| crystal | space group | system | measured | method | remark | result |
|---|---|---|---|---|---|---|
| wurtzite magnesium telluride | - | - | - | G₀W₀@r2SCAN (with r2SCAN's spin-orbit coupling added) | - | smallest direct bandgap in single-shot GW (G₀W₀) with spin–orbit effects 3.88 eV; lowest direct bandgap relative to the fundamental bandgap (one-shot GW with spin-orbit interaction) 0.00 eV |
| rhombohedral Li2Mg2SiTe | #166 | - | - | r2SCAN meta-GGA | - | bulk elastic modulus 42 GPa |
| trigonal ThAl4C4 | #164 | - | - | r2SCAN meta-GGA | - | magnetic moment per atom 0.00 μB/atom |
| cubic thallium monotelluride | #225 | - | TlTe (I4/mcm): formation enthalpy = -45 kJ/mol (at 298 K, by electromotive force measurements) | r2SCAN+rVV10 | - | formation energy from the elements -0.22 eV/atom |
| tetragonal MnIn | #123 | - | - | r2SCAN meta-GGA | - | site magnetic moment (max.) 3.84 μ_B; saturation magnetization 0.00 T; absolute value of the spin polarization at EF 0.00 %; ferromagnetic stabilization energy relative to the lowest competing magnetic order -77 meV per magnetic atom |
| rhombohedral PbGeTeSe | #160 | - | - | r2SCAN meta-GGA | - | optical dielectric constant calculated with r2SCAN 22.81 |
| rhombohedral MgTaN2 | #166 | - | - | r2SCAN meta-GGA | - | G-modulus 165 GPa; Young's modulus of elasticity 401 GPa |
| rhombohedral Hf6C3N4 | #146 | - | - | r2SCAN meta-GGA | - | cell volume per atom 12.9 Å³ per atom |
| Ge3Sb4 | R-3m | - | - | r2SCAN meta-GGA | - | rms electron velocity at the Fermi level 9.41 10⁵ m/s; a-axis plasma energy ħω_p 6.05 eV; unscreened plasma frequency along b 6.05 eV; c-axis plasma energy ħω_p 5.74 eV |
| rhombohedral MgW6O12 | #148 | - | - | HSE06 hybrid DFT | - | computed smallest valence-to-conduction band separation at the same k-point 2.17 eV |
| hexagonal SrBe4ZrO7 | #186 | - | - | r2SCAN meta-GGA | - | G-modulus 116 GPa; Young's modulus of elasticity 291 GPa |
| GeSi | P21 | (21-2) surface | - | r2SCAN meta-GGA | may be polar | γ_surf 1.40 J m-2 |